Computed values

According to HISS, the (11-20) surface of BaCo2F6 (space group P-31m) (5.3 Å film) has an electron affinity of 1.92 eV.
At the BEEF-vdW level, a (101)-oriented surface of TaNb2Ge2 (space group P4/mbm) (9.4 Å film) shows a density of states within about 0.2 eV of the Fermi level of 0.613 states/eV per atom.
According to WC, a neutral Al-site vacancy (VAl) (site 4 of 4) in CdAl4P4Se (space group R3m) (40-atom cell, from the pure elements) (remark: doubtful: it includes the strain energy of another functional's geometry) has a defect formation energy of 5.01 eV.
According to DFT (LDA), S substituting for N in B5N4P (space group I-4) (1 in 16) has a calculated widest gap near the Fermi level of 2.839 eV and a calculated gap between filled and empty levels of 0.000 eV.
According to DFT-r2SCAN, a (0001) thin film of Ta5Mo2 (about 13 Å thick ({111} on the underlying cubic axes), with V for the outermost Ta) has a density of states within about 0.2 eV of the Fermi level of 0.913 states/eV per atom, a spin polarisation near the Fermi level of 18.93 % and a largest spin moment on one atom of 2.471 μB.
At the DFT-r2SCAN level, P substituting for Ge in Cu2ZnGeTe4 (space group I-4) (1 in 4) shows a lattice constant a of 6.033 Å, a lattice constant c of 11.94 Å, a mean distance from the doped site to its 4 nearest neighbours of 2.648 Å and a change in volume per atom of -0.122 %.
Measurements on Cr (Im-3m) find a volume of 11.99 Å³/atom (diffraction). At the DFT-r2SCAN level, δ-Cr shows a volume of 11.5 Å³/atom.
According to r2SCAN+rVV10, a (010)-oriented surface of MgMnBi2S4Cl2 (space group C2/m) (7.7 Å film) (remark: not the ground state; doubtful: it includes the strain energy of another functional's geometry) has a surface energy of 0.55 J/m2.
At the DFT-PBEsol level, BV2 (space group P-3m1) shows a calculated band gap of 0.00 eV.
According to DFT-r2SCAN, Ca2MnGaO5 (space group Cm) has a density of states within about 0.4 eV of the Fermi level of 0.068 states/eV per atom, a spin polarisation near the Fermi level of 100 % and a largest spin moment on one atom of 3.467 μB.
At the SevenNet-l3i5 (machine-learned potential) level, Ag4Ta3NbO12 (space group Im-3m) (remark: doubtful: the cell and its end members may not have kept one structure) shows an energy of mixing from AgTaO3 and AgNbO3 in the Pm-3m structure of -0.113 meV/atom.
At the DFT-r2SCAN level, a neutral Al-site vacancy (VAl) (site 3 of 6) in Al3PSb2 (space group P3m1) (36-atom cell, from the pure elements) shows a defect formation energy of 2.98 eV.